Computed values

AlGa2As2Sb (space group I-4m2) | PBE+D3 | calculated band-gap energy 0.21 eV
Zr2LaNaO6 (space group Fm-3m) | rSCAN | average volume per atom 13.9 Å³ per atom
GaLiSSe, sheet | PBEsol | mean nearest-neighbour (NN) spacing 2.402 Å | vertical distance between the top and bottom atoms 4.132 Å | cell parameter a 3.651 Å | ⟨d⟩ from the Li site to its 4 NNs 2.425 Å
CuW (space group P4/mmm), -1% biaxial strain parallel to (001) | r2SCAN | calculated band-gap energy 0.00 eV
PtCoFe2 (space group Cmmm) | PBEsol | average volume per atom 12.2 Å³ per atom
ordered Hf0.5Zr0.5NbO4 (space group C222) | SCAN (remark: doubtful) | average DOS within approximately ±0.4 eV of the Fermi level 0.497 states/eV per atom
MgPb2TeO6 (space group Fm-3m), +1% biaxial strain in the (001) plane | CHGNet 0.3.0 (machine-learned potential) | frequency of the lowest Γ-point optical mode (negative values denote imaginary frequencies) -168.7 cm-1
ordered ZnS0.5Te0.5 (space group P-4m2), under biaxial strain of -3% in the (001) plane, other dimensions fixed | PBE | E_strained − E_unstrained 18.62 meV per atom | average in-plane normal stress (+ tensile, − compressive) -4.156 GPa
ordered Hf0.5Zr0.25Ti0.25O2 (space group Pm), -3.6% uniaxial deformation along [001] | PBEsol | electron effective mass 2.16 m_0
ordered Hg0.25Mg0.75S0.5Se0.5 (space group P3m1) | PBE | formation enthalpy -1.03 eV atom⁻¹
ordered Hf0.75Ti0.25N (space group R-3m), +0.8% biaxial strain parallel to (10-10) | PW91 | average DOS within approximately ±0.2 eV of the Fermi level 0.333 states/eV per atom
Ga2InScO6 (space group R3) | SevenNet-0 (machine-learned potential) | formation enthalpy -2.19 eV atom⁻¹
β-Fe2PO5, -1% biaxial strain parallel to (001) | PBEsol | magnetic moment 0.00 Bohr magnetons per atom
Sn4CuAu3 (space group P2/m) | PBEsol+D3(BJ) | average DOS within approximately ±0.2 eV of the Fermi level 0.341 states/eV per atom
Co7Mn (space group P4/mmm), -2.4% biaxial strain parallel to (001) | MEAM (force field) | average volume per atom 10.9 Å³ per atom
zinc-blende ZnSe | r²SCAN+D3(BJ) | average volume per atom 22.2 Å³ per atom; vs expt.: volume = 22.55 Å³/atom (diffraction)
GeSi2O6 (space group C222), at 2 GPa | PBEsol | average volume per atom 14.4 Å³ per atom
ordered Hf0.5Zr0.5O2 (space group Pc), +1% biaxial strain parallel to (001) | PBEsol | mh* (harmonic average over directions) 1.691 m_0 | E_strained − E_unstrained 2.733 meV per atom | average in-plane normal stress (+ tensile, − compressive) 4.296 GPa
yttrium hexaboride (space group Pm-3m), +1.5% biaxial strain parallel to (111) | CHGNet 0.3.0 (machine-learned potential) | average volume per atom 9.9 Å³ per atom
IrRhO4 (space group Pmn21) | PBE | average DOS within approximately ±0.4 eV of the Fermi level 0.510 states/eV per atom
NbHf4N5 (space group R-3m) | r2SCAN | formation enthalpy -1.84 eV atom⁻¹
InBNAs (space group P3m1), fixed GaBNAs cell | r2SCAN (remark: doubtful) | average DOS within approximately ±0.2 eV of the Fermi level 0.289 states/eV per atom | mean carrier speed at the Fermi energy 8.492 10⁵ m/s
B2 RhMg | PET-MAD-S 1.6 (machine-learned potential) | formation enthalpy -0.48 eV atom⁻¹
Pt3IrGeSi3 (space group Pm) | SevenNet-0 (machine-learned potential) | frequency of the lowest Γ-point optical mode (negative values denote imaginary frequencies) 14.72 cm-1